formula	space group	case	theory	remark	result	measured
Na2 S4 Si1 Zn1	I-4	-	HSE	-	theoretical lowest direct band-gap energy E_dir 4.446 eV	-
NbRh2Zn	P4/mmm	-	GGA-PBEsol	-	density of states within about 0.2 eV of the Fermi energy 0.757 states/eV per atom; Fermi velocity averaged over the Fermi surface 5.067 10⁵ m/s; Hill-averaged shear modulus G_H 68.67 GPa; Young's modulus (Voigt–Reuss–Hill average) 186.3 GPa; elastic stiffness c11 289.4 GPa; elastic stiffness c12 161.0 GPa	-
Se5 Sn2 Te1 Zn4	C2/m	-	GGA-PBEsol	-	Debye temperature Θ_D from the average sound velocity 257.1 K	-
CdSnGe2P4	I-4	on the lattice of CdZnGe2P4	GGA-PBEsol	-	density of states within about 0.2 eV of the Fermi energy 0.570 states/eV per atom	-
As2 In2 K1 O1 Rb1	Cm	-	MS2	doubtful: it includes the strain energy of another functional's geometry	mixing energy relative to Rb2In2As2O and K2In2As2O in the C2/m structure 1.650 meV atom⁻¹	-
Ag1 Cd1 Cu1 S4 Si1	I-4	-	GGA-PBEsol	-	elastic stiffness c13 65.83 GPa; elastic stiffness c33 91.16 GPa; elastic stiffness c44 31.47 GPa; Hill-averaged Poisson ratio 0.360; polycrystalline longitudinal sound velocity 4.890 km s⁻¹; aggregate shear-wave velocity V_S 2.286 km s⁻¹	-
Fe1 Ga2 Se4	P-42m	-	GGA-PBEsol	not the ground state	magnetization M 0.57 μ_B/atom	-
C5 Si2 Ta2 Ti1	P3m1	-	AM05	-	formation enthalpy -0.03 eV/atom	-
VSn3S5Se3	Pm	-	HISS	-	magnetization M 0.08 μ_B/atom	-
S1 Sc2 Te1	P63/mmc	biaxially strained by -2.4% in the (0001) plane	GGA-PBEsol	-	atomic volume 19.6 Å^3/atom	-
Ca1 Cd1 Mg1 Zn2	I-4m2	-	SG4	without LO-TO splitting	maximum zone-center phonon frequency (no LO-TO splitting) 233 cm-1	-
Nb1 Re1 Ta2	Fm-3m	-	rMS-RPBEl	-	theoretical energy gap 0.00 eV	-
Ac1 Li1 Pb2 Se4	I4/mmm	-	GGA-PBEsol	doubtful	average high-frequency dielectric constant 13.67; long-wavelength refractive index n_∞ averaged over polarisation directions 3.697	-
La2 Sc1 Y1	I-4m2	-	r2SCAN+SOC	-	formation enthalpy 0.08 eV/atom	-
Li1 Na1 Rb2 Te2	P-4m2	-	DD-r2SCANH	-	theoretical energy gap 3.90 eV	-
Ga3 In1 P1 Sb3	Pmm2	-	PET-MAD-S 1.6 (machine-learned potential)	-	atomic volume 28.0 Å^3/atom	-
As1 Zr2	I4/mmm	uniaxial strain ∥ [001]: +2%, transverse dimensions constant	r²SCAN	without LO-TO splitting	maximum zone-center phonon frequency (no LO-TO splitting) 284 cm-1	-
Si2 Sr1	R-3m	-	HSE	doubtful: it includes the strain energy of another functional's geometry	formation enthalpy -0.36 eV/atom	Si2 Sr1 (I41/amd): formation enthalpy -120.9 kJ/mol, or -0.4177 eV/atom (298 K, Knudsen effusion mass spectrometry and weight loss)
Al1 In1 N2	P3m1	+1.6% [1-100] uniaxial strain	GGA-PBEsol	-	atomic volume 13.0 Å^3/atom	-
La1 Na2 Sb1 Te4	P2/m	-	r²SCAN	doubtful	electron band mass 0.25 m_0	-
NaLi2Bi	Immm	-	WC	-	atomic volume 21.2 Å^3/atom	-
Ga1 Ir2 Si1 Sr2	P4mm	lattice fixed to that of Sr2Ir2GaGe	GGA-PBEsol	-	ρ(300 K) 29.2 μΩ·cm	-
Ag1 As1 Na2 O4	I-4	-	r2SCAN+D3(BJ)	-	lowest optical phonon frequency at Γ (imaginary shown as negative) 34.05 cm-1; average high-frequency dielectric constant 3.083; long-wavelength refractive index n_∞ averaged over polarisation directions 1.756; linear birefringence (e-ray index minus o-ray index) -0.042	-
As1 In4 P2 Sb1	P3m1	biaxially strained by -1% in the (0001) plane	PET-OMAD-S (machine-learned potential)	-	atomic volume 27.9 Å^3/atom	-
In4 P3 Sb1	Amm2	-	GGA-PBEsol	-	formation enthalpy -0.13 eV/atom	-
scheelite LuNbO4	I41/a	-	r²SCAN	without LO-TO splitting	maximum zone-center phonon frequency (no LO-TO splitting) 799 cm-1	-
thortveitite (Sc2Si2O7)	C2/m	-	SevenNet-0 (machine-learned potential)	-	formation enthalpy -3.21 eV/atom	-
Al2 S3	Cm	-	HSE06+D3(BJ)	-	atomic volume 18.7 Å^3/atom	-
Nb3WCN2	Imm2	-	GGA-PBEsol	-	lowest optical phonon frequency at Γ (imaginary shown as negative) 98.84 cm-1; electron-phonon coupling constant λ 0.743; electron mean free path at 300 K 3.672 nm	-
Cl4 Hg1 Na2	Cmmm	-	HSE	-	theoretical energy gap 3.77 eV	-
La2AgIn3	P3m1	at 1.5 GPa	MS1	doubtful: the cell isn't fully relaxed	atomic volume 26.7 Å^3/atom	-
Al3 Ge2 Pt1 Zr3	P-62m	-	r²SCAN	-	density of states within about 0.2 eV of the Fermi energy 0.695 states/eV per atom	-